{"formula": "ScFBrI", "sg": "R3m", "xc": "HSE06+D3", "cell volume per atom [Å^3/atom]": 23.8}
{"formula": "RhSn2", "sg": "I4/mcm, No. 140", "case": "biaxial ε∥ = +2%, (001) plane", "lab value": "unstrained RhSn2 (I4/mcm): volume 19.25 Å³/atom (diffraction)", "xc": "TM", "cell volume per atom [Å^3/atom]": 19.8}
{"formula": "La2Co4SbAs3", "sg": "Amm2", "xc": "SevenNet-0 (machine-learned potential)", "cell volume per atom [Å^3/atom]": 18.2}
{"formula": "CPbSi6", "sg": "P3m1, No. 156", "xc": "hybrid DFT (HSE06)", "cell volume per atom [Å^3/atom]": 18.9}
{"formula": "Cl3H4NPb", "sg": "R3, No. 146", "case": "under 8 GPa", "xc": "DFT (r2SCAN)", "cell volume per atom [Å^3/atom]": 16.2}
{"formula": "Br4InK2Na", "sg": "P2/m, No. 10", "xc": "hybrid DFT (HSE06)", "cell volume per atom [Å^3/atom]": 34.9}
{"formula": "InAlWO6", "sg": "P-31c", "case": "+3% biaxial strain in the (0001) plane", "xc": "DFT-PBEsol", "cell volume per atom [Å^3/atom]": 11.3}
{"formula": "CsK2O4RbZn2", "sg": "Amm2, No. 38", "xc": "DFT-PBEsol", "cell volume per atom [Å^3/atom]": 22.3}
{"formula": "TaNb3Ni2", "sg": "Amm2", "case": "-0.8% biaxial strain in the (100) plane", "xc": "r2SCAN+SOC", "cell volume per atom [Å^3/atom]": 15.3}
{"formula": "alpha-AuTi3", "lab value": "volume 17.83 Å³/atom (diffraction)", "xc": "hybrid DFT (HSE06)", "cell volume per atom [Å^3/atom]": 16.7}
{"formula": "palladium monogermanide (PdGe)", "sg": "R-3m, No. 166", "lab value": "PdGe (Pnma): volume 15.75 Å³/atom (diffraction)", "xc": "r2SCAN+SOC", "cell volume per atom [Å^3/atom]": 17.5}
{"formula": "Mg3N2", "sg": "P63/mmc", "xc": "PET-OMAD-S+D3(BJ) (machine-learned potential)", "cell volume per atom [Å^3/atom]": 12.2}